Simulation summary

With r2SCAN, we obtain for HfZrPd2 (Amm2) an energy of formation of -0.68 eV per atom.
With DD-r2SCANH, we obtain for BePO$_{3}$F (P3m1, #156) an excess of the least direct gap over the band gap by DD-r2SCANH of 0.05 eV.
With PBE, we obtain for Nd$_{3}$Tl$_{5}$ (Cmcm, #63) an energy of formation of -0.38 eV per atom.
Calculations on Ca2Hf5O12 (P-1) with r2SCAN yield an energy of formation of -3.69 eV per atom.
With the RPA on formation and cohesion (on PBEsol's orbitals), we obtain for PtIn (P6/mmm, #191) (remark: from fcc In) a formation energy by the RPA of -0.55 eV per atom.
Calculations on AgAlBr$_{4}$ (P$\bar{4}$2c, #112) with r2SCAN+rVV10 yield an energy of formation of -0.98 eV per atom.
Calculations on BaCu6SiP (P4mm) with r2SCAN+rVV10 yield an energy of formation of -0.25 eV per atom.
Calculations on KNiCoF$_{6}$ (P4mm, #99) with r2SCAN+U yield a largest atomic moment of 3.03 μB, a magnetisation of 0.00 T and a lead of parallel spins over the best other order of -121 meV per magnetic atom.
Calculations on BaFe2Se4 (I422) with r2SCAN yield a largest atomic moment of 3.37 μB, a magnetisation of 0.00 T and a lead of parallel spins over the best other order of -535 meV per magnetic atom. Experimentally, BaFe2Se4 (I4/m) has an ordered moment of 2.09 μB (for Fe, at 2 K, by neutron diffraction, on a powder).
With r2SCAN, we obtain for Rb$_{2}$HgCl$_{4}$ (I4/mmm, #139) a theoretical band gap of 1.92 eV.
Calculations on CuTeCl (P1) with r2SCAN yield a net moment of 0.00 μB per atom.
Calculations on CaFeAs (Pnma, #62) with r2SCAN (remark: the magnetic order is undecided) yield a net moment of 1.00 μB per atom.
With r2SCAN, we obtain for ordered Na$_{0.2}$Li$_{0.8}$F (R$\bar{3}$m, #166) a density of 2.77 g/cm³, an energy above competing phases of 28 meV/atom and a cohesive energy of 4.28 eV/atom.
With r2SCAN+U, we obtain for Na$_{2}$NiMnO$_{4}$ (P2/c, #13) a volume of 10.1 Å³ per atom.
With r2SCAN+rVV10, we obtain for GaOCl (Pca2$_{1}$, #29) a net moment of 0.00 μB per atom.
Calculations on CuRe2O8 (C2/m) with r2SCAN+rVV10 yield a density of 5.84 g/cm³, an energy above competing phases of -52 meV/atom and a cohesive energy of 5.45 eV/atom.